First-principles data

Q: What does LDA give for the (001) surface of NiSeS in P213 (5.7 Å film)?
A: The workfunction is 5.1 eV.

Q: What does HSE give for a neutral Mo vacancy in HfTiMoCu in P4mm (32-atom cell)?
A: The D(E) averaged from about 0.4 eV below to about 0.4 eV above E_F is 0.729 states/eV per atom.

Q: What does HISS give for a neutral Ta vacancy in Ca2TaPt3Si4 in P-4m2 (40-atom cell)?
A: The D(E) averaged from about 0.4 eV below to about 0.4 eV above E_F is 0.316 states/eV per atom.

Task: estimate the HSEsol result for a sheet of Li₂H₆PtO₆ in P3̄ (1L).
Answer: ionization potential (IP) 5.9 eV

Q: What does HSE give for the (010) facet of YbBr₂ in Pnnm (10.2 Å thick film) (remark: 4f levels left out)?
A: The calculated energy gap is 5.6 eV.

Q: What does HSE give for Ti₂AlN MAX phase (remark: doubtful: it includes the strain energy of another functional's geometry)?
A: The enthalpy of formation is -1.3 eV/atom.

Q: What does r²SCAN give for TiTaC2 in P4mm?
A: The D(E) averaged from about 0.4 eV below to about 0.4 eV above E_F is 0.271 states/eV per atom.

Task: estimate the r2SCAN+SOC result for the (110) surface of Mg2La3In in P4/mmm (13.8 Å film).
Answer: surface energy γ 0.8 J/m^2

Q: What does WC give for a neutral vacancy on the phosphorus sublattice (site 5 of 6) in In₃GaAl₂P₆ in Pm (24-atom supercell, elemental reference states) (remark: doubtful: it includes the strain energy of another functional's geometry)?
A: The defect formation enthalpy ΔH_f is 3.0 eV.

Q: What does HSE give for AuCoO₂ in P6₃/mmc?
A: The unit-cell parameter a is 2.891 Å, the unit-cell edge length c is 12.06 Å, the mass density is 10.95 g/cm^3, the mean nearest-neighbor separation is 1.955 Å and the mean nearest-neighbour (NN) distance of gold for a coordination number of 2 is 2.080 Å.

Q: What does MS0 give for an arsenic-for-phosphorus substitution in Cu₂PS₄ in I4̄2m (sublattice concentration 1/8)?
A: The D(E) averaged from about 0.4 eV below to about 0.4 eV above E_F is 0.716 states/eV per atom.

Task: estimate the HSE result for InGa₂As₂Sb in Imm2.
Answer: calculated E_g^dir 0.317 eV and directionally averaged hole effective mass (harmonic mean) 0.069 m_0

Task: estimate the r²SCAN result for Pt₂AuAg₃ in P3̄m1.
Answer: D(E) averaged from about 0.4 eV below to about 0.4 eV above E_F 0.348 states/eV per atom

Q: What does HSE give for a chlorine-for-oxygen substitution (5-fold site) in NaLiCO₃ in P6̄2m (sublattice concentration 1/18)?
A: The calculated widest band gap in the vicinity of the Fermi level is 3.254 eV, the calculated electronic gap between occupied and empty levels is 3.254 eV, the net spin magnetic moment per cell is 1 Bohr magnetons and the maximum local spin moment is 0.193 Bohr magnetons.

Q: What does r2SCAN+D3(BJ)-ATM give for neutral antisite tin on the tellurium sublattice (7-fold site) in Cs₂BaSn₂Te₄ in C2/m (calculated in a cell of 27 atoms)?
A: The net spin magnetic moment per cell is 2 Bohr magnetons and the maximum local spin moment is 0.647 Bohr magnetons.

Task: estimate the MS-B86bl result for Ti5Si3O in P63/mcm (remark: doubtful: it includes the strain energy of another functional's geometry).
Answer: enthalpy of formation -1.2 eV/atom

Q: What does r²SCAN give for gersdorffite-Pca21 (NiAsS)?
A: The average volume per atom is 15 Å3/atom.
In the lab, NiAsS (P213) shows a volume of 15.28 Å³/atom (diffraction).

Q: What does GGA-PBEsol give for a tungsten-for-tin substitution in D019 Fe₃Sn in P6₃/mmc (sublattice concentration 1/6)?
A: The D(E) averaged from about 0.4 eV below to about 0.4 eV above E_F is 0.934 states/eV per atom, the near-E_F spin polarization is -25.96 %, the net spin magnetic moment per cell is 34.2 Bohr magnetons and the maximum local spin moment is 2.174 Bohr magnetons.

Q: What does LDA give for Ba2SrO3 in Fddd?
A: The calculated widest band gap in the vicinity of the Fermi level is 2.176 eV and the calculated electronic gap between occupied and empty levels is 2.176 eV.

Q: What does GGA-PBEsol give for zinc-blende CoN?
A: The D(E) averaged from about 0.4 eV below to about 0.4 eV above E_F is 0.703 states/eV per atom.

Task: estimate the HSE06+D3 result for a sheet of As₂OS₂ in P1 (1L) (remark: doubtful).
Answer: directionally averaged hole effective mass (harmonic mean) 2.470 m_0

Q: What does HSE give for a rhenium-for-germanium substitution (site 2 of 2) in alpha-Ge₃N₄ (sublattice concentration 1/12) (remark: doubtful: two programs disagree under PBEsol)?
A: The average bond length at the dopant site (4 nearest neighbors) is 1.929 Å.

Q: What does MS1 give for P substituting for Se in YTlSSe in P63mc (1 in 8) (remark: doubtful: the moment doesn't fit the electron count, so bands are partly filled on this k-mesh)?
A: The net spin magnetic moment per cell is 0.889 Bohr magnetons and the maximum local spin moment is 0.180 Bohr magnetons.

Q: What does GGA-PBEsol give for a neutral vacancy on the actinium sublattice in a sheet of AcFBrI (calculated in a cell of 36 atoms) (remark: doubtful)?
A: The ionization potential (IP) is 6.4 eV.

Q: What does GGA-PBEsol give for Cs₂SiH₂F₄ in C2/m?
A: The K_0 is 20 GPa.

Task: estimate the GGA-PBEsol result for wurtzite MgTe in P63mc.
Answer: unit-cell parameter a 4.563 Å and unit-cell edge length c 7.414 Å
In experiments on it, a = 4.54, c = 7.395 Å.

Task: estimate the vdW-DF-cx result for the (100) facet of Sn₂HgBi₂ in P4/mbm (12.9 Å thick film).
Answer: workfunction 3.8 eV

Q: What does r²SCAN give for Mo substituting for W in CaWO4 in C2/c (1 in 4) (remark: doubtful)?
A: The substitutional energy is 0.5 eV.

Q: What does r²SCAN give for Sc₃AsTe₂ in C2/c?
A: The unit-cell parameter a is 7.125 Å, the b-axis length is 12.17 Å, the unit-cell edge length c is 7.013 Å, the mass density is 5.400 g/cm^3, the mean nearest-neighbor separation is 2.780 Å and the β (conventional cell) is 109.8 °.

Q: What does vdW-DF-C09 give for the (10-10) surface of LiIO3 in P63 (9.4 Å film)?
A: The calculated energy gap is 3.7 eV.
In experiments on bulk LiIO3 (P63), the band gap is 4.37 eV (298 K).

Task: estimate the vdW-DF3-opt2 result for Hf₃Ni₂Si₄ in C2/m.
Answer: D(E) averaged from about 0.4 eV below to about 0.4 eV above E_F 0.369 states/eV per atom

Task: estimate the r2SCAN+SOC result for an arsenic-for-phosphorus substitution in BaIr₈P₄ in P1̄ (sublattice concentration 1/8) (remark: doubtful: it includes the strain energy of another functional's geometry).
Answer: substitutional energy 1.0 eV